Simulation summary

When the (0001) surface plane of hexagonal close-packed Ag (4.7 Å thick film) is calculated with DFT-PBE, the electron work function is 4.52 eV. When Ag (fcc, Fm-3m) is measured, the work function is 4.31 eV (thermionic).
When an atomically thin sheet of stibnite S$_{3}$Sb$_{2}$ (2L) is calculated with r²SCAN+D3(BJ), the average nearest-neighbor distance is 2.497 angstrom, the geometric thickness (center to center of the outermost atoms) is 10.48 angstrom and the mean interlayer distance is 5.761 angstrom.
When CN$_{2}$Nb$_{2}$Ta (space group Immm) is calculated with DFT (LDA), the cell volume per atom is 10.5 Å³/atom.
When a neutral carbon monovacancy ($\mathrm{V_{C}}$) in C$_{2}$HfZr (space group R$\bar{3}$m) (relative to the pure elements, supercell of 28 atoms) is calculated with DFT-PBE, the defect formation energy is 1.21 eV.
We ran r²SCAN+D3(BJ) on In substituting for Ga in CuPt-ordered GaAlAs2 (space group R3m) (1 in 7) (remark: doubtful: it includes the strain energy of another functional's geometry) and found that its substitution energy is 0.22 eV.
When LaLuO3 (space group P21/m) is calculated with DFT-PBEsol, the cell volume per atom is 14.2 Å³/atom.
When substitutional arsenic on the antimony site ($\mathrm{As_{Sb}}$) in aurostibite (AuSb$_{2}$) (1/16 substitution) is calculated with DFT-r2SCAN (remark: doubtful: it includes the strain energy of another functional's geometry), the substitution energy is 0.20 eV.
We ran DFT-r2SCAN on a (110) film of KCl (about 8 Å thick) and found that its VBM depth below vacuum is 5.83 eV.
When the (110) surface plane of rock-salt SrTe (space group Fm$\bar{3}$m) (11.7 Å thick film) is calculated with DFT-PBE, the electron affinity (EA) is 2.62 eV. When SrTe (Fm-3m) is measured, the electron affinity is 2.4 eV (temperature dependence of conductivity and thermionic emission).
When substitutional aluminum on the cobalt site ($\mathrm{Al_{Co}}$) in delafossite CoO$_{2}$Pd (1/7 substitution) is calculated with DFT-PBE, the near-Fermi-level density of states (DOS, window half-width ≈ 0.4 eV) is 0.309 states/eV per atom.
We ran PET-OMAD-S (machine-learned potential) on AlGa$_{2}$In$_{2}$P$_{5}$ (space group R3m) and found that its compression modulus is 72 GPa.
We ran DFT-PBEsol on CdHg$_{2}$NiPb$_{2}$ (space group R$\bar{3}$m) and found that its near-Fermi-level density of states (DOS, window half-width ≈ 0.2 eV) is 0.469 states/eV per atom.
When substitutional germanium on the antimony site ($\mathrm{Ge_{Sb}}$) (site 2 of 5) in Al$_{4}$InSb$_{5}$ (space group Cm) (1/15 substitution) is calculated with DFT-PBEsol (remark: doubtful), the substitution energy is 0.71 eV.
We ran DFT-PBEsol on cubic perovskite BaNbO$_{3}$ and found that its ρ$_{calc}$ is 6.810 g/cc, its average nearest-neighbor distance is 2.208 angstrom and its Ba–neighbour distance averaged over the 12 closest atoms is 2.884 angstrom.
We ran r²SCAN+SOC on neutral antisite sulfur on the tin sublattice ($\mathrm{S_{Sn}}$) (next to 3 S and 3 Se) in a sheet of PtS$_{3}$Se$_{3}$Sn$_{2}$ (relative to the pure elements, supercell of 27 atoms) (remark: doubtful: it includes the strain energy of another functional's geometry) and found that its defect formation energy is 2.89 eV.
When an atomically thin sheet of MoSeTe (space group P6$_{3}$mc) (thickness 1 layer) is calculated with DFT (LDA), the computed min. direct gap is 1.372 eV.
When Ru$_{2}$TaTi (space group P4/mmm) is calculated with DFT-r2SCAN, the near-Fermi-level density of states (DOS, window half-width ≈ 0.2 eV) is 0.851 states/eV per atom and the Fermi-surface average of v$_{F}$ is 3.035 10⁵ m/s.
When a neutral magnesium monovacancy ($\mathrm{V_{Mg}}$) (site 6 of 7) in CaMg$_{14}$Mn (space group Amm2) (simulation box of 32 atoms) is calculated with DFT-r2SCAN, the near-Fermi-level density of states (DOS, window half-width ≈ 0.4 eV) is 0.433 states/eV per atom, the spin polarisation in the vicinity of the Fermi level is -10.85 %, the cell spin magnetic moment is 7.826 μ_B and the maximum site-projected spin moment is 4.117 μ_B.
We ran DFT (LDA) on GaIn$_{2}$N$_{3}$ (space group Cmc2$_{1}$) and found that its formation energy from the elements is -0.39 eV/atom.
We ran DFT (LDA) on CdMgS$_{2}$ (space group P3m1) and found that its computed E$_{gap}$ is 1.74 eV.
We ran WC on the (311) surface plane of cubic F$_{2}$Sr (space group Fm$\bar{3}$m) (10.4 Å thick film) and found that its electron affinity (EA) is 0.77 eV.
We ran DFT-PBEsol on neutral antisite copper on the aluminum sublattice ($\mathrm{Cu_{Al}}$) (next to 6 Al, 3 Cu and 2 Pt) in Al$_{3}$CuPt (space group P3m1) (relative to the pure elements, supercell of 30 atoms) and found that its defect formation energy is 0.47 eV.
When the (010) surface of Pb2TiSnO6 (space group Amm2) (12.0 Å film) is calculated with DFT-PBE, the average nearest-neighbor distance is 2.034 angstrom, the vertical distance between the film's topmost and bottommost nuclei is 11.84 angstrom and the separation of the closest pair of atoms is 1.759 angstrom.
We ran DFT-PBE on neutral antisite silicon on the copper sublattice ($\mathrm{Si_{Cu}}$) in stannite CoCu$_{2}$S$_{4}$Si (simulation box of 32 atoms) (remark: not the ground state) and found that its spin polarisation in the vicinity of the Fermi level is -85.02 %, its cell spin magnetic moment is 9 μ_B and its maximum site-projected spin moment is 1.811 μ_B.
We ran PET-OMat-S (machine-learned potential) on the (11-20) surface of RuCuAl4 (space group R-3m) (8.1 Å film) and found that its surface energy γ is 1.31 J/m².
When hexagonal MnSb is calculated with DFT-PBEsol, the magnetization M is 1.59 μB per atom. Measurements on it find a saturation moment per atom of 1.75 μB (0 K).
We ran DFT (LDA) on neutral antisite titanium on the phosphorus sublattice ($\mathrm{Ti_{P}}$) in Br$_{2}$PRbTi (space group P$\bar{6}$m2) (relative to the pure elements, supercell of 35 atoms) (remark: doubtful: it includes the strain energy of another functional's geometry) and found that its defect formation energy is 2.72 eV.
We ran DFT-PBEsol on the (110) surface plane of CoNiSe$_{4}$ (space group P2/m) (11.6 Å thick film) and found that its electron work function is 4.87 eV.
We ran vdW-DF-cx on the (110) surface plane of Li$_{2}$O (space group Fm$\bar{3}$m) (13.1 Å thick film) and found that its electron affinity (EA) is 1.13 eV.
We ran DFT-PBE on the (110) surface plane of CoMn$_{2}$Ni (space group P4/mmm) (4.0 Å thick film) and found that its electron work function is 4.38 eV.
We ran SevenNet-l3i5 (machine-learned potential) on AlAsBa$_{2}$ (space group Amm2) and found that its formation energy from the elements is -0.65 eV/atom.
We ran PBE+D3(BJ) on HfSn2S5Se (space group Cm) (remark: doubtful) and found that its hole effective mass (harmonic mean over directions) is 0.408 m_0.